Co, (0001) slab, about 10 Å thick, with iridium in place of the outermost cobalt; HISS; electronic density of states near the Fermi level (within about 0.2 eV): 0.251 states/eV per atom; spin polarization P close to the Fermi level: -21.12 %; largest local spin magnetic moment μ_spin: 2.089 μB
Sr4ScTi3O12 (Im-3m), neutral antisite strontium on the titanium sublattice (SrTi), 40-atom supercell, referenced to the pure elements; PET-OMAD-S (machine-learned potential); formation enthalpy: 11.02 eV
Au5Al (P-62m), neutral hydrogen interstitial (H_i), supercell of 36 atoms, under gold-rich conditions; DFT-r2SCAN (remark: doubtful: it includes the strain energy of another functional's geometry); formation enthalpy: 1.06 eV
Sr2TiPd3As4 (P-4m2), neutral antisite palladium on the titanium sublattice (PdTi), 40-atom supercell, referenced to the pure elements; DFT-r2SCAN; formation enthalpy: 0.64 eV
In2GaBP4 (Pmm2); PET-OMAD-S (machine-learned potential); enthalpy of formation: -0.12 eV/atom
La5NO2Se2S2 (C2/m); BEEF-vdW (remark: doubtful: it includes the strain energy of another functional's geometry); enthalpy of formation: -2.54 eV/atom
Sc5PtAu4 (P4/mmm); DFT-PBEsol; electronic density of states near the Fermi level (within about 0.2 eV): 0.728 states/eV per atom
HfVCo2Si2 (Pmn21); DFT-r2SCAN; V/N: 13.0 Å^3/atom
cubic Y2O3 (Ia-3), yttrium-site sodium (NaY) (site 1 of 2), 1/16 substitution; DFT (LDA) (remark: doubtful: it includes the strain energy of another functional's geometry); substitutional energy: 9.50 eV
PdSnSe3 (C2/m), neutral palladium vacancy (VPd), cell size N_atoms = 30; r²SCAN+rVV10; average outward displacement of the defect's nearest neighbors: -0.098 angstrom; largest host-atom relaxation distance: 0.150 angstrom
Ag4Al3 (Immm), neutral silver vacancy (VAg) (next to 6 Ag and 6 Al), supercell of 35 atoms, under silver-rich conditions; DFT-HSE06 (remark: doubtful: it includes the strain energy of another functional's geometry); formation enthalpy: 0.76 eV
Ge2Si5C (Amm2), B substituting for C, 1 in 4; GFN1-xTB (tight binding); electronic density of states near the Fermi level (within about 0.4 eV): 0.232 states/eV per atom
GeO2 (Pna21), neutral H interstitial, 24-atom cell; DFT-HSE06; computed largest Eg near the Fermi energy: 5.027 eV; computed energy of the lowest unoccupied state relative to the highest occupied state: 0.000 eV [lab value: undoped GeO2 (rutile, P42/mnm): band gap = 4.68 eV (10 K, optical absorption)]
CoS2O6F2 (P-3); SOGGA (remark: doubtful: it includes the strain energy of another functional's geometry); enthalpy of formation: -1.43 eV/atom
Hf2Ti2VSe10 (C2/m); rVV10; enthalpy of formation: -1.05 eV/atom
FeB-type TiB; MACE-MPA-0 (machine-learned potential); enthalpy of formation: -0.85 eV/atom [lab value: formation enthalpy = -158.8 kJ/mol (literature value)]
Ti3GaCN (P-3m1), gallium-site tin (SnGa), 1/8 substitution; r²SCAN+rVV10 (remark: doubtful: it includes the strain energy of another functional's geometry); substitutional energy: 0.13 eV
Mg2InN, (11-20) film, about 8 Å thick (on the ordered crystal's own axes), with Sc for the outermost In; DFT-HSE06 (remark: doubtful); electronic density of states near the Fermi level (within about 0.2 eV): 0.245 states/eV per atom
Hg2SnGeAsP3 (P1); DFT-r2SCAN; V/N: 24.6 Å^3/atom
Sr3HfGe2O9 (P-3m1), P substituting for O (next to 1 Ge and 1 Hf), 1 in 27; r²SCAN+D3(BJ); total magnetization of the cell: 1 μB; largest local spin magnetic moment μ_spin: 0.378 μB
TiVNi2Ge4 (I4/mmm); DFT-r2SCAN; V/N: 13.6 Å^3/atom
GaAlPAs(11-20) (P3m1), 3.9 Å thick film; DFT-HSE06; conduction band minimum below the vacuum level: 3.47 eV
BaCoTe2O8 (C2/m); r²SCAN+rVV10; electron effective mass: 0.51 mₑ
La2OS2 (Ibam), neutral S vacancy, 30-atom cell, from the pure elements; DFT-PBEsol; formation enthalpy: 3.65 eV
BiSb11Te12 (P-3m1), intermediate pair configuration; DFT (LDA); computed energy of the lowest unoccupied state relative to the highest occupied state: 0.000 eV
4H-Ag(10-11) (P63/mmc), 4.2 Å thick film; EAM (force field); E_surf: 0.69 J m⁻² [lab value: Ag (Fm-3m): mean surface energy = 1.14 J/m² (crystal-vapour)]
Ir2NiGe4, (001) film, about 11 Å thick (on the ordered crystal's own axes), with Ru for the outermost Ir; optB88-vdW; electronic density of states near the Fermi level (within about 0.2 eV): 0.615 states/eV per atom
Pb2CdTe3 (P-3m1), neutral cadmium vacancy (VCd), 24-atom supercell, referenced to the pure elements; DFT-PBEsol; formation enthalpy: 1.58 eV
ZrNi4Cu (F-43m), neutral antisite zirconium on the copper sublattice (ZrCu), cell size N_atoms = 24; DFT-HSE06; electronic density of states near the Fermi level (within about 0.4 eV): 0.421 states/eV per atom
Ti2Ni2Sn(100) (P42/mnm), 13.5 Å thick film; DFT-HSE06; computed energy gap: 0.00 eV
Pd7Al3 (C2/m), (110) surface, 15.4 Å film; DFT-HSE06; electronic density of states near the Fermi level (within about 0.2 eV): 0.261 states/eV per atom
Nb2CSe2 (R-3m), sheet, 2 layers; MGGAC; electronic density of states near the Fermi level (within about 0.2 eV): 0.235 states/eV per atom